Within r²SCAN+rVV10, Ba₂NCl [R3̄m, #166] is found to have an average on-site force constant of Ba of 77 N/m, an average on-site force constant of N of 54 N/m and an average on-site force constant of Cl of 37 N/m.

the hafnium germanide Hf₅Ge₃ [P6₃/mcm, #193] was studied in PBEsol+SOC, where its maximum phonon energy equals 32 meV.

Experimentally, CoO (B1, Fm-3m) has a refractive index of 2.33 (at 589 nm). Experimentally, CoO (rocksalt, paramagnetic, Fm-3m) has an electronic permittivity of 5 (single crystal, 300 K, infrared reflectivity fit up to 2000 cm-1). the cobalt oxide CoO [R3̄m, #166] was studied in hybrid DFT (HSE06), where its clamped-ion dielectric permittivity ε(∞) equals 4.91, its refr. index equals 2.22, its refractive index anisotropy (Δn) equals 0.012, its optical reflectivity at photon energies below E_g equals 0.143 and its electronic part of the polarisability (α_el) equals 2.61 Å³ per formula unit.

MgGaAlSe4 [I-4] (at 600 K) was studied in r²SCAN+rVV10, where its intragrain lattice thermal conductivity along a for a grain size of 100 nm equals 2.1 W/(m K), its lattice thermal conductivity along the b axis within a single 100 nm grain equals 2.1 W/(m K) and its c-axis κ_ph within one 100 nm crystallite equals 2.9 W/(m K).